crystal, space group, system, observed, functional, remark, result
TaNbO4, C2/m, -, -, "MPB, on r²SCAN with the gap of HSE06", the shortest wavelength that was tried, shortest wavelength at which a waveguide's dispersion is anomalous 1643 nm
CaMg₁₄VO₁₆, "P4/mmm, #123", -, -, Boltzmann equation in r²SCAN+U, -, "mean width of the phonons, as a share of their frequency, at 300 K by the Boltzmann equation in r2SCAN+U 0.90 %"
Ba3Ga2As4, Pnma, start: r²SCAN, -, G0W0 from r²SCAN, -, least direct gap by G0W0 from r2SCAN 1.45 eV; excess of the least direct gap over the band gap by G0W0 from r2SCAN 0.09 eV
Ga₄Sb₃As, "I4̄2m, #121", -, -, r²SCAN+rVV10, without LO-TO splitting, top optical phonon 247 cm⁻¹
ScTiO, "P3̄m1, #164", -, -, r²SCAN, -, shear modulus 96 GPa; Young's modulus 236 GPa
LiAlTe2, I-42d, -, -, r²SCAN with independent particles and HSE06's gap, -, Abbe number 11.6; spread of the onset of absorption between polarisations 0.15 eV; electronic permittivity by independent particles 5.75; limiting solar efficiency of a film 500 nm thick 0.7 %; absorption coefficient at 589 nm 0.00 per μm
alumotantite (AlTaO₄), -, elements: metals, -, HSE06, -, energy of the cheapest swap of two unlike atoms 2.10 eV
PdSbSe, "P2₁3, #198", -, volume = 21.02 Å³/atom (diffraction), optB86b-vdW, -, volume 21.6 Å³ per atom